Calculated properties

According to G0W0 with spin-orbit coupling, beta-Rb2CO3 has a calculated E_gap of 6.67 eV.
At the r²SCAN+D4 level, a (001)-oriented BiSbOS2 surface in #129 shows a surface energy σ of 0.22 J/m^2.
According to ensemble Monte Carlo (on r²SCAN's valleys corrected by HSE06), ZnSbO2Cl in P21/m (bands: hse06, direction: fastest, kelvin: 300, field: 100, length: 50) has an electron peak velocity v_peak of 1.07 10⁷ cm/s, a field required for 90% of maximum electron velocity of 390 kV/cm, an electric field at peak electron drift velocity of 570 kV/cm, an electron velocity roll-off from the peak field E_p to 2E_p of 28 %, an electron v_d (100 kV/cm) of 0.39 10⁷ cm/s and a mean electron energy ⟨E⟩ (F = 100 kV/cm) of 0.045 eV.
At the r²SCAN+rVV10 level, Y6CoBi2 in #44 shows an atomic volume of 27.8 Å³/atom.
At the DFT-r2SCAN level, CaCo2Ga3 in #63 shows a maximum on-site magnetic moment of 1.46 Bohr magnetons, a spontaneous magnetization of 0.00 T, a magnitude of the spin polarisation of the Fermi-level density of states of 0.00 % and an energy by which FM order is favored over the best competing order of -18 meV per magnetic atom.
At the r²SCAN+rVV10 level, KAgO in #139 shows a ΔH_f of -0.89 eV/atom.
According to DFT-r2SCAN, KLuW2O8 in C2/c has a net magnetization of 0.00 Bohr magnetons per atom.
According to G0W0 from r²SCAN, before the exciton, Cd3BeS4 in #121 has a calculated QP gap E_g (G₀W₀, no e–h interaction) of 3.05 eV.
According to DFT-r2SCAN, a (20-1)-oriented Zr3Sn4Sb2 surface in #5 has a surface energy σ of 0.94 J/m^2.
At the DFT-r2SCAN level, a (10-11)-oriented SrPd3Zn2 surface in #191 shows a surface energy σ of 1.27 J/m^2.
At the DFT-r2SCAN level, 1H-CaAlSi in P-6m2 shows a bulk modulus B_0 of 61 GPa.
At the a search for surface states (r²SCAN+rVV10) level, BaSbTe3 in #19 (remark: may differ on a face or cut of like energy; a narrow gap among heavy atoms, without spin-orbit coupling) shows a calculated total extent of surface states into the band gap of 0.48 eV.
According to r²SCAN+U, scaled to measurement, Ba2Mg3F10 in #12 has a r²SCAN+U emission energy E_em of Mn²⁺ of 1.96 eV.
According to DFT-r2SCAN, a (211)-oriented UNi8 surface in #139 (nonmagnetic calculation) has a work function Φ of 4.14 eV.
According to DFT-r2SCAN, orthorhombic perovskite YbVO3 has a ΔH_f of -3.15 eV/atom.
At the DFT-r2SCAN level, PrTa3O9 in P21/m (remark: 4f levels left out) shows a calculated E_gap of 3.76 eV.
At the DFT-r2SCAN level, Hf2TaC3 in #164 shows a net magnetization of 0.00 Bohr magnetons per atom.
According to DFT-r2SCAN, La2Cu2O5 in #55 has a net magnetization of 0.00 Bohr magnetons per atom.
According to DFT-r2SCAN, FeCo6Al3 in #11 has a maximum on-site magnetic moment of 3.03 Bohr magnetons, a spontaneous magnetization of 1.12 T, a magnitude of the spin polarisation of the Fermi-level density of states of 81 % and an energy by which FM order is favored over the best competing order of 30 meV per magnetic atom.
At the DFT-PBEsol level, Cr3C2 in Pnma shows a bulk modulus B_0 of 350 GPa. When it is measured, the bulk modulus is 319 GPa (polycrystal, ultrasonic interferometry).
According to r²SCAN+rVV10, Sc2TiN3 in #139 has a ΔH_f of -2.16 eV/atom.
According to DFT-PBEsol, MgAuZn2 in #139 has a bulk modulus B_0 of 97 GPa.
At the DFT-r2SCAN level, BaAu3Bi3 in P63/m shows a rigidity modulus of 14 GPa and a Young's modulus of 39 GPa.
According to DFT-r2SCAN, Hf7Zr8ReO32 in #121 has a crystallographic density D_x of 8.35 g/cc, an energy relative to the most stable decomposition products of 80 meV/atom and a cohesive energy of the solid of 7.48 eV/atom.
At the DFT-PBEsol level, HfZn2Al in #123 shows a crystallographic density D_x of 8.80 g/cc, an energy relative to the most stable decomposition products of -14 meV/atom and a N(E_F) of 0.29 per eV per atom.
At the DFT-r2SCAN level, YCu2 in #74 shows a bulk modulus B_0 of 87 GPa.
At the r²SCANh level, Ga16AsN15 in #229 shows a ΔH_f of -0.05 eV/atom.
At the r²SCAN+U level, MgVO3 in Pnma shows a bulk modulus B_0 of 199 GPa.
At the r²SCAN+rVV10 level, a (110)-oriented Sc3TlN surface in #221 shows a surface energy σ of 1.99 J/m^2.
According to DFT-r2SCAN, the (101) surface of Ba3SrCa2W2O12 in P1 (remark: perhaps lowered by a distortion) has a surface energy σ of 1.19 J/m^2.
At the a search for surface states (r²SCAN, from the crystal's gap and with no slab) level, Sn3Te4 in #166 (remark: with no slab calculated) shows a calculated surface E_g with a semi-local functional of 0.00 eV.
According to r²SCAN+rVV10, Ca4Ti4O11 in #1 (remark: the magnetic order is undecided) has a net magnetization of 0.10 Bohr magnetons per atom.